crystal	symmetry	system	experiment	method	remark	calculated bandgap [eV]
AgCaGe₂	-	(010) thin film, ≈8-Å-thick layer with the outermost Ag substituted by Au, indices in the ordered crystal's lattice basis	-	GGA-PBEsol	-	0.00
monoclinic Nb₂TaW₆	C2/m	-	-	HISS	-	0.00
Mg2C	Fm-3m	(110) surface, 7.7 Å film	-	GGA-PBEsol	-	0.28
rhombohedral FNTh(101̄0) surface	R3̄m	t_film = 5.7 Å	bulk FNTh (R-3m): band gap 3.0 eV (approximate experimental value)	HSE	-	1.72
tetragonal CrGe₃Ti₄(101) surface	I4/mcm	t_film = 8.8 Å	-	HSE12s	-	0.00
trigonal Al₆CuPt₃(112̄0) surface	P3m1	t_film = 8.4 Å	-	HSE	-	0.00
rhombohedral Cs₃Hf₄KTe₈	R3m	-	-	HISS	-	0.00
tetragonal Au₄ScV(110) surface	P4/mmm	t_film = 9.7 Å	-	HSE	-	0.00
monoclinic Ga₂In₂N₅Sc	Cm	-	-	r2SCAN+SOC	-	1.46
orthorhombic SiTe	Cmc2₁	freestanding sheet, 2-layer	bulk SiTe (amorphous): optical gap 1.24 eV (mobility edge to mobility edge transition, pump-probe reflectivity)	HISS+SOC	-	1.35
Al2BP3	Imm2	(100) surface, 7.2 Å film	-	mTASK	-	1.71
Ta3W2Mo	-	(100) film, about 8 Å thick (on the ordered crystal's own axes), with Nb for the outermost W	-	HSE	-	0.00
MnNi3	I4/mmm	(100) surface, 7.0 Å film	bulk MnNi3 (ordered fcc, Pm-3m): band gap 0 eV (metallic, no gap)	BEEF-vdW	not the ground state	0.00
KBiTe2	R-3m	-	-	HSE12	-	1.79
monoclinic CoGe₂(100) surface	C2/m	t_film = 14.4 Å	bulk CoGe2 (phase not stated): band gap 0 eV (metallic, no gap)	HISS	-	0.00
orthorhombic Au₂TiZn₂	Cmcm	-	-	HSEsol	-	0.00
TiNb2As	I-4	(100) surface, 10.2 Å film	-	HSE	-	0.00
RhSiTi	-	(100) thin film, about 12 Å thick, with hafnium in place of the outermost titanium	-	HSE	-	0.00
tetragonal BaBiIn₃	I4mm	-	-	DFT-LDA	-	0.00
rock-salt BrNa	Fm3̄m	-	band gap 7.1 eV	HSE06@PBE	-	5.32
Na2Lu2S3O	C2	-	-	HSE	doubtful: the cell's symmetry or starting geometry may have kept it from a lower structure	3.50
cubic MoTiV₂	Fm3̄m	-	-	r2SCAN+SOC	-	0.00
MgCdTe2	Cm	-	-	SOGGA	-	1.49
monoclinic Ag₂As₂AuK₃	C2/m	-	-	PBEsol+D3	-	0.75